DFT results

[AM05] orthorhombic TiNbSi₄ in #38 (remark: doubtful: it includes the strain energy of another functional's geometry): formation enthalpy = -0.6 eV atom⁻¹
[PBE] In3PAsSb in P3m1 (remark: doubtful: it includes the strain energy of another functional's geometry): formation enthalpy = -0.2 eV atom⁻¹
[r2SCAN] triclinic ordered Sn₀.₂₅Si₀.₇₅ in #1 (remark: doubtful: it includes the strain energy of another functional's geometry): formation enthalpy = 0.3 eV atom⁻¹
[PBE+D3(BJ)] GeSeS in Ima2: formation enthalpy = -0.3 eV atom⁻¹
[PET-OMat-S (machine-learned potential)] orthorhombic LaSb₂ (lanthanum diantimonide) in #64: formation enthalpy = -0.9 eV atom⁻¹; vs expt.: formation enthalpy = -276 kJ/mol (300 K, direct-reaction isoperibol calorimetry)
[PBE+D3] orthorhombic ordered Sn₀.₅Ge₀.₅O₂ in #65 (remark: doubtful: it includes the strain energy of another functional's geometry): formation enthalpy = -1.6 eV atom⁻¹
[PBE] triclinic SrCaMg₂O₈ in #2 (remark: doubtful: it includes the strain energy of another functional's geometry): formation enthalpy = -1.8 eV atom⁻¹
[SevenNet-l3i5 (machine-learned potential)] hexagonal NbO₂ (niobium dioxide) in #194 (remark: doubtful: it includes the strain energy of another functional's geometry): formation enthalpy = -2.1 eV atom⁻¹; vs expt.: NbO2 (I41/a): formation enthalpy = -796.2 kJ/mol, or -2.751 eV/atom (298 K)
[r2SCAN] monoclinic Hf₃Ti₂MoN₆ in #6: formation enthalpy = -1.7 eV atom⁻¹
[LAK] monoclinic SrPbS₂O₆ in #6 (remark: doubtful: it includes the strain energy of another functional's geometry): formation enthalpy = -2.0 eV atom⁻¹
[PBE+D3(BJ)] rhombohedral Zn₂PBr in #160, nanosheet, 1-layer-thick film: formation enthalpy = -0.3 eV atom⁻¹
[PBE] SnGe3C4 in Pm: formation enthalpy = 0.6 eV atom⁻¹
[PBEsol] tetragonal Ba₂SnPbO₆ in #87: formation enthalpy = -2.0 eV atom⁻¹
[rSCAN] rock-salt zirconium mononitride in #225 (remark: doubtful: it includes the strain energy of another functional's geometry): formation enthalpy = -2.0 eV atom⁻¹; vs expt.: formation enthalpy = -365.3 kJ/mol (298.15 K)
[PBEsol] monoclinic Hf₃Zr₃N₆S₂O in #8: formation enthalpy = -1.9 eV atom⁻¹
[LDA] tetragonal MgHf₂N₃I in #123 (remark: doubtful: it includes the strain energy of another functional's geometry): formation enthalpy = -1.8 eV atom⁻¹
[PBE] BaSrCa2Nb4O12 in I4mm: formation enthalpy = -2.8 eV atom⁻¹
[PBE+D3(BJ)] W2Mo2S2Te5Se in Pm: formation enthalpy = -0.4 eV atom⁻¹
[PBE] monoclinic Zn₄CdS₄Se in #8: formation enthalpy = -0.8 eV atom⁻¹
[PBE] monoclinic GaAl₃PAs₃ in #8: formation enthalpy = -0.5 eV atom⁻¹
[PBE+D3(BJ)] monoclinic NbMoS₄ in #8: formation enthalpy = -1.1 eV atom⁻¹
[BLYP] cubic ordered BeSe₀.₇₅S₀.₂₅ in #215: formation enthalpy = -1.0 eV atom⁻¹
[PET-OMAD-S (machine-learned potential)] rhombohedral RbLaCl₄ in #166: formation enthalpy = -2.1 eV atom⁻¹
[PW91] ZrTiSi2 in P21/m (remark: doubtful: it includes the strain energy of another functional's geometry): formation enthalpy = -0.8 eV atom⁻¹